Fe3O4 (P2/m): theory against experiment

### Volume
| source | value | notes |
|---|---|---|
| r2SCAN+U | 10.9 Å³/atom | calculated |
| expt. | 10.55 Å³/atom | diffraction |